When Ba6 O2 Pb1 Sc1 (I4/mmm, no. 139) is calculated with PBEsol, the density of states within about 0.4 eV of the Fermi level is 1.070 states/eV per atom.

When Fe1 Mn1 (Cmmm, no. 65) ((010) in-plane biaxial strain of -1.2%) is calculated with PET-OMat-S (machine-learned potential), the volume is 11.1 Å³/atom.

When Pd1 Sc5 Sn4 (P4/mmm, no. 123) is calculated with PET-OMAD-S (machine-learned potential), the formation energy is -0.69 eV/atom.

We ran SevenNet-0 (machine-learned potential) on Co2 Sn5 Y4 (C2/m, no. 12) (+1% biaxial strain parallel to (010), zero out-of-plane strain) and found that its energy relative to the unstrained cell is 2.294 meV/atom and its mean in-plane stress, positive in tension is 1.518 GPa.

We ran B3LYP on GaSc2InN4 (P2/m) and found that its theoretical band gap is 3.21 eV.

When Hf1 In1 Zr4 (P4/mmm, no. 123) is calculated with PBEsol, the formation energy is -0.11 eV/atom.

When TlSe-type In0.5Ga0.5Te (under uniaxial strain of +1% in the [100] direction) is calculated with HSE06, the theoretical band gap is 0.24 eV.

When MgHg2Zn2Te5 (R3m) (R3m order with 29% unlike pairs) is calculated with PET-OMat-S (machine-learned potential), the formation energy is -0.41 eV/atom.

When Sc3P2Bi (P63/mmc) is calculated with PET-OMat-S (machine-learned potential) (remark: without LO-TO splitting), the highest zone-center phonon frequency is 339 cm-1.

When Co2 Fe1 Ni1 (I4/mmm, no. 139) (cell parameters taken from FePt2Ni) is calculated with PBEsol, the density of states within about 0.2 eV of the Fermi level is 1.280 states/eV per atom, the mean Fermi velocity is 2.665 10⁵ m/s, the spin polarisation near the Fermi level is -74.17 %, the largest spin moment on one atom is 2.825 μB, the magnetocrystalline anisotropy (positive for an easy axis) is 0.013 meV/atom and the magnetocrystalline anisotropy per volume (positive for an easy axis) is 0.156 MJ/m³.

When C6H3I3 (P212121) (at 3 GPa) is calculated with mTASK, the mean electron effective mass is 1.25 m_e.

We ran PBEsol on B3 F1 Mg5 O9 (Cm, no. 8) and found that its formation energy is -2.79 eV/atom.

When Ba1 O6 Sb4 (P4/mmm, no. 123) (cell parameters taken from BaV4O6) is calculated with r2SCAN, the mean distance to the nearest neighbour is 2.002 Å and the mean distance from the Sb site to its first shell of neighbours is 2.033 Å.

When BeCd3Te3S (R3m) is calculated with LDA (remark: doubtful), the hole mass (harmonic mean over directions) is 0.330 m_e.

When ordered Sc2Ni3Sn0.5Ge1.5 (Pm, no. 6) (at p = 3 GPa) is calculated with r2SCAN, the lattice constant a is 7.256 Å, the lattice constant b is 4.161 Å, the lattice constant c is 7.341 Å, the density is 6.899 g/cm³, the mean distance to the nearest neighbour is 2.519 Å and the shortest distance from Sc to its first shell of neighbours is 2.456 Å.

When NiPdAuZn3 (I4/mmm) (+1.5% biaxial strain in the (110) plane, other dimensions held) is calculated with HSEsol, the theoretical band gap is 0.00 eV.

We ran PBEsol on O6 Te1 W1 (R-3, no. 148) and found that its volume is 12.3 Å³/atom.

We ran PBEsol on Ag1 Au2 Cu2 Ni3 (R3m, no. 160) and found that its density of states within about 0.2 eV of the Fermi level is 0.844 states/eV per atom.

We ran PBEsol on BaZrO3 (R-3) (on the lattice of SrZrO3) and found that its elastic constant C44 is 41.92 GPa, its Poisson's ratio (Hill average) is 0.336, its longitudinal speed of sound in a polycrystal is 5.498 km/s, its transverse speed of sound in a polycrystal is 2.731 km/s and its elastic Debye temperature is 372.4 K. Measurements on unstrained BaZrO3 (Pm-3m) find a Poisson's ratio of 0.31 and a Debye temperature of 544 K (from elastic constants, ultrasonic pulse echo).

When Al1 As3 Ga2 (I-4m2, no. 119) ((001) in-plane biaxial strain of +1.2%) is calculated with PET-OMat-S (machine-learned potential), the lowest optical phonon at the zone centre (negative if imaginary) is 74.50 cm⁻¹.

We ran v2-sregTM on Co1 Ru2 Sb1 (Fm-3m, no. 225) ((111) in-plane biaxial strain of +1%) and found that its net magnetic moment is 0.51 μB/atom.

When Ni3 Pt5 Si4 (I-42m, no. 121) (58% unlike-species pairs, I-42m ordering) is calculated with LDA, the density of states within about 0.4 eV of the Fermi level is 0.429 states/eV per atom.

When AgAlSiTe4 (I-4) (+2.4% uniaxial strain along [001]) is calculated with HSE06, the lattice constant a is 6.112 Å, the lattice constant c is 11.70 Å, the density is 5.117 g/cm³, the mean distance to the nearest neighbour is 2.587 Å, the shortest distance from Ag to its first shell of neighbours is 2.807 Å and the longest distance from Ag to its first shell of neighbours is 2.807 Å.

We ran LDA on Co1 Ni5 Pt2 (I4/mmm, no. 139) (under uniaxial strain of -0.75% in the [001] direction) and found that its density of states within about 0.2 eV of the Fermi level is 1.463 states/eV per atom, its spin polarisation near the Fermi level is -61.38 % and its largest spin moment on one atom is 1.812 μB.

We ran HSE06 on Al3 Ni1 Ti1 (P3m1, no. 156) and found that its density of states within about 0.2 eV of the Fermi level is 0.471 states/eV per atom.

We ran r2SCAN on Ge5 S3 Sn1 Te3 (Cm, no. 8) and found that its theoretical band gap is 0.20 eV.

We ran PBEsol on Ba1 La1 Mn2 S5 (P4/mmm, no. 123) (at p = 8 GPa) and found that its lattice constant a is 4.503 Å, its lattice constant c is 8.279 Å, its density is 5.404 g/cm³, its mean distance to the nearest neighbour is 2.407 Å, its shortest distance from S to its first shell of neighbours is 2.196 Å and its longest distance from S to its first shell of neighbours is 2.260 Å.

When MgSc4Co5 (P4/mmm) (on the lattice of MgV4Co5) is calculated with r2SCAN, the mean distance to the nearest neighbour is 2.513 Å and the mean distance from the Sc site to its 8 nearest neighbours is 2.535 Å.

When C6H12N2O4 (P-1, no. 2) (at p = 4 GPa) is calculated with HSE06+D3, the theoretical band gap is 4.71 eV.

We ran optB88-vdW on Ga1 La1 Se2 (Cm, no. 8) and found that its volume is 25.7 Å³/atom.

When Fe3 Ir2 Ni5 (P3m1, no. 156) (cell parameters taken from Fe3Co2Ni5) is calculated with r2SCAN, the net magnetic moment is 1.17 μB/atom.

We ran BLYP on Hg3 Pb1 S4 (P-43m, no. 215) and found that its mean electron effective mass is 0.65 m_e.